Computed values

Crystal  Symmetry  Case  experimental value  Functional  Remark  VBM depth below vacuum [eV]
Zn4S3Te  R3m, #160  (11-20) facet, 3.9-Å-thick slab  -  PBEsol  -  5.88
potassium zirconium fluoride  C2/c, #15  (010) facet, 11.4-Å-thick slab  -  PBEsol  -  7.14
Sn2S3  P21/m  sheet, 1 layer  Sn2S3 (Pnma): ionisation energy = 4.66 eV (single crystal, XPS valence band edge and secondary electron cutoff)  rVV10  -  5.78
Rb2LiVS4  Fddd  (010) surface, 13.0 Å film  -  HISS  -  5.97
elemental phosphorus  P-3m1, #164  two-dimensional (2D) nanosheet, 2-layer  -  LDA  -  5.71
InGa2Te3  -  two-dimensional (2D) nanosheet  -  LDA  -  5.24
K2HSBr  P21/m  (010) surface, 12.0 Å film  -  r2SCAN  -  5.01
Ca2WO5  C2, #5  (001) facet, 10.7-Å-thick slab  -  HSE06  -  6.36
In5PAs3Sb  Imm2, #44  (100) facet, 8.7-Å-thick slab  -  HSE06  -  5.07
AuAsO4  I-4  (100) surface, 9.0 Å film  -  PBEsol+D3(BJ)  -  7.77
CdZn3S2Se2  Cm  (010) surface, 5.9 Å film  -  PBEsol  -  5.80
Pb3SnSe4  C2/m, #12  (010) facet, 8.6-Å-thick slab  -  HSE06  -  4.81
Ba2NiF6  P-3m1, #164  (10-10) facet, 9.9-Å-thick slab  -  HSE06  -  6.00
Li2TlAsI6  -  thin (11-20)-oriented layer, about 11 Å thick, orientation given in the ordered crystal's axes, with chlorine in place of the outermost iodine  -  r2SCAN  doubtful: a label or description may not fit the structure that was computed  6.32
InGaS2  C2/c, #15  (100) facet, 11.7-Å-thick slab  -  HSE06  -  5.26
Mo2STe3  C2/m, #12  two-dimensional (2D) nanosheet, 2-layer  -  r2SCAN  -  4.47